Computed values

HSE06 predicts that trigonal sodium hafnium nitride NaHf2N3 in P-3m1, no. 164 has a volume of 12.5 Å^3/atom.

MACE-MPA-0 (machine-learned potential) gives tetragonal Ba-Mg-Zn-Ga compound BaMgZnGa2 in I-4m2, no. 119 a volume of 24.5 Å^3/atom.

r2SCAN predicts that trigonal molybdenum rhenium gallium carbide MoReGaC in P-3m1, no. 164 has a volume of 12.8 Å^3/atom.

HISS predicts that orthorhombic Lu-Zn-Ni compound Lu2ZnNi2 in Immm, no. 71 (-4.5% uniaxial deformation along [100]) has a volume of 17.3 Å^3/atom.

r2SCAN predicts that trigonal strontium cobalt gallium oxide SrCoGaO6 in P312, no. 149 has a volume of 13.0 Å^3/atom.

PET-OMat-S (machine-learned potential) predicts that monoclinic CoGe has a volume of 13.4 Å^3/atom.

PBEsol gives triclinic V-Mo-Au compound VMo3Au2 in P1, no. 1 a volume of 15.4 Å^3/atom.

PBEsol gives In7Te in Fm-3m (+1.6% uniaxial strain along [111]) (remark: doubtful: the k-mesh, or the interpolation on it, may be too coarse) a volume of 26.9 Å^3/atom.

MACE-MPA-0 (machine-learned potential) predicts that Zn2SiO4 in I4/mmm has a volume of 9.5 Å^3/atom. Experiment gives Zn2SiO4 (R-3) a volume of 12.46 Å³/atom (diffraction).

SevenNet-0 (machine-learned potential) gives Ba3HfZr2P6 in C2/m a volume of 25.7 Å^3/atom.

PET-OMAD-S (machine-learned potential) gives BeHg3S2Se2 in R3m a volume of 23.9 Å^3/atom.

SevenNet-0 (machine-learned potential) predicts that TaCuSi in P63/mmc has a volume of 14.0 Å^3/atom.

r2SCAN+D3(BJ) gives triclinic Ga4SeS3 in P1, no. 1 a volume of 22.3 Å^3/atom.

MACE-MPA-0 (machine-learned potential) gives tetragonal W-Cu compound WCu3 in I4/mmm, no. 139 a volume of 12.9 Å^3/atom.

SevenNet-l3i5 (machine-learned potential) predicts that Al4Ti3C6 in R-3m has a volume of 10.9 Å^3/atom.

rMS-RPBEl predicts that cubic perovskite BaNbO3 in Pm-3m (+1% biaxial strain in the (110) plane) has a volume of 14.1 Å^3/atom. Experiment gives unstrained BaNbO3 (Pm-3m) a volume of 13.18 Å³/atom (diffraction).

SG4 gives monoclinic Pb2SnMg3As3Sb3 in Cm, no. 8 a volume of 31.0 Å^3/atom.

SevenNet-0 (machine-learned potential) predicts that orthorhombic Zr-Ta compound ZrTa4 in Fmmm, no. 69 (remark: doubtful: it relaxed to a cell whose proportions differ from the given one's by over 8%) has a volume of 19.1 Å^3/atom.

r2SCAN gives tetragonal iron indium antimonide Fe6InSb in P4/mmm, no. 123 (+3.6% (001) biaxial strain) a volume of 14.4 Å^3/atom.

PET-OMat-S (machine-learned potential) predicts that Co3PtNi2 in I41/amd (+1.2% biaxial strain in the (001) plane) has a volume of 11.8 Å^3/atom.

r2SCAN+D3(BJ) gives monoclinic C4H5N2O3P in P21/c, no. 14 a volume of 10.3 Å^3/atom. In the lab, it shows a volume of 10.90 Å³/atom (293 K, diffraction).

PBEsol predicts that hexagonal Sr-La-Ag-Au compound SrLa2Ag3Au3 in P-62m, no. 189 has a volume of 23.8 Å^3/atom.

MACE-MPA-0 (machine-learned potential) gives quadruple perovskite Sn4Cu3SrO12 a volume of 11.8 Å^3/atom.

PBEsol gives tetragonal scandium nickel carbide ScNiC2 in P4/nmm, no. 129 a volume of 10.0 Å^3/atom.

r2SCAN predicts that trigonal Fe-In compound Fe2In3 in P-3m1, no. 164 (-1% (0001) biaxial strain) has a volume of 18.9 Å^3/atom.

GFN1-xTB (tight binding) predicts that tetragonal B4NPAs2 in P-4m2, no. 115 has a volume of 11.0 Å^3/atom.

MACE-MPA-0 (machine-learned potential) predicts that orthorhombic strontium chromium nickel fluoride SrCr2NiF8 in Cmmm, no. 65 has a volume of 14.3 Å^3/atom.

r2SCAN+D3(BJ)-ATM gives triclinic C8H12O4 in P-1, no. 2 (at 2 GPa) a volume of 7.3 Å^3/atom. In the lab, C8H12O4 (P-1) at ambient pressure shows a volume of 8.54 Å³/atom (298 K, diffraction).

rev-vdW-DF2 gives trigonal magnesium aluminum tin oxide MgAl2SnO6 in P-3m1, no. 164 (at 4.5 GPa) a volume of 10.7 Å^3/atom.

rev-vdW-DF2 predicts that hexagonal indium sulfide InS in P63/mmc, no. 194 (at 4 GPa) has a volume of 24.3 Å^3/atom. In the lab, InS (Pnnm) at ambient pressure shows a volume of 23.29 Å³/atom (diffraction).

LAK predicts that orthorhombic PbHg3S2Se2 in Cmm2, no. 35 (remark: doubtful: it relaxed to a cell whose proportions differ from the given one's by over 8%) has a volume of 31.2 Å^3/atom.

r2SCAN+rVV10 gives H4MnAs3NS6 in R3 (+0.75% biaxial strain in the (0001) plane) a volume of 17.8 Å^3/atom. Measurements on unstrained H4MnAs3NS6 (R3) find a volume of 17.63 Å³/atom (93 K, diffraction).